Simulation summary

| compound | symmetry | case | functional | remark | calculated energy gap [eV] | expt. |
|---|---|---|---|---|---|---|
| AgLiTaNbO6 | No. 146 | on the lattice of NaLiTaNbO6 | DFT-PBE | - | 2.23 | - |
| luberoite (Pt5Se4) | - | -4.5% biaxial strain in the (001) plane | rSCAN | - | 0.00 | - |
| BaFBr | No. 129 | on the lattice of BaFCl | DFT (r2SCAN) | - | 5.25 | unstrained BaFBr (P4/nmm): band gap 8.3 eV (excitation spectrum threshold) |
| WO2Cl2 | No. 26 | -1% uniaxial strain along [100] | rev-vdW-DF2 | - | 1.87 | unstrained WO2Cl2 (Cc): band gap 2.8 eV (UV-vis diffuse reflectance) |
| C7Si | P3m1 | - | PBE0@PBE | - | 2.92 | - |
| WMoS3Se | - | free-standing 2D crystal | GLLB-SC | - | 2.25 | - |
| ScAlN2 | P3m1 | - | GW (G0W0@PBE) | - | 4.46 | - |
| inverse spinel Zn2SnO4 | No. 74 | - | DFT-PBE | - | 0.87 | - |
| LaY2ScO6 | P3m1 | - | LAK | - | 4.07 | - |
| HfZrO4 | No. 14 | +3.38% shear strain between [001] and [010] | HSE06@PBE | - | 5.72 | - |
| In4SeS3 | P1 | -0.75% biaxial strain in the (001) plane | r2SCAN+D4 | - | 1.45 | - |
| YAl3Sb4 | No. 25 | - | SCAN | - | 0.00 | - |
| MnB2 | P6/mmm | +4.5% shear strain between [11-20] and [0001] | DFT-PBE | not the ground state | 0.00 | unstrained MnB2 (P6/mmm): band gap 0 eV (a metal, no gap) |
| NbNO | No. 109 | +3% biaxial strain in the (001) plane | DFT-PBEsol | - | 0.91 | NbNO (P21/c): band gap 2.1 eV (film) |
| CoPdSi4 | R-3m | -3% uniaxial strain along [0001] | DFT-PBEsol | - | 0.00 | - |
| Fe4Co | No. 69 | +3% uniaxial strain along [100], other dimensions held | DFT-PBEsol | - | 0.00 | - |